BaAu2GaGe (Cmme), Sn substituting for Ga, 1 in 6
functional: SG4
remark: doubtful: it includes the strain energy of another functional's geometry
substitution energy: -0.13 eV

Ca4Cu3Al (No. 25)
functional: r2SCAN
density of states within about 0.4 eV of the Fermi level: 0.627 states/eV per atom

PtPd3Cu3 (No. 148), neutral vacant Pd site, pure-element reservoirs, 28-atom supercell
functional: r2SCAN
defect formation energy: 1.28 eV

half-Heusler ZrNiGe (No. 216), (110) facet, d_slab = 6.2 Å
functional: vdW-DF
work function: 3.66 eV

RhAg2F8 (No. 12), (100) facet, d_slab = 9.6 Å
functional: LDA
net moment: 0.14 μB/atom

TiTe (P4/nmm), sheet, 2 layers
functional: HISS
work function: 3.93 eV

Si2Se, neutral antisite Se on the Si sublattice (next to 2 Se and 2 Si) in a sheet, supercell size: 24 atoms, chemical potential limit: Se-rich
functional: PBEsol
defect formation energy: 1.52 eV

GaB2P3 (No. 8), neutral vacant B site (site 4 of 4), cell size N_atoms = 24
functional: r2SCAN
remark: doubtful: the cell, or its vacuum, may be too small for this result
mean outward shift of the defect site's first shell of neighbours: 0.292 Å
largest shift of a host atom: 0.647 Å

CdZn4S5 (Imm2), (100) surface, 3.8 Å film
functional: HSE06
mean distance to the nearest neighbour: 2.279 Å
distance between the film's outermost nuclei: 2.578 Å
shortest distance between two atoms: 2.255 Å

PtGeSe (No. 29)
functional: r2SCAN0
calculated band gap: 1.85 eV

LaPtAl (Pnma), (001) surface, 3.9 Å film
functional: HSE06
work function: 2.30 eV

Co2Ni2Cu3 (No. 166), (0001) facet, d_slab = 14.3 Å
functional: r2SCAN
density of states within about 0.2 eV of the Fermi level: 0.629 states/eV per atom
spin polarisation near the Fermi level: -53.60 %
largest spin moment on one atom: 1.994 μB

Sr2CaIn2As4 (C2/m), (110) surface, 8.1 Å film
functional: HSE06
calculated band gap: 0.57 eV

LiO2 (No. 61)
functional: HSE06
volume: 9.5 Å³/atom
lab value: LiO2 (Fm-3m): volume 8.59 Å³/atom (diffraction)

Ca2ScTaO6 (No. 225)
functional: LDA (VWN)
calculated band gap: 3.09 eV

Ga4TeS3 (Cm), sheet, 1 layer
functional: r2SCAN+D3(BJ)
cleavage energy: 0.25 J/m2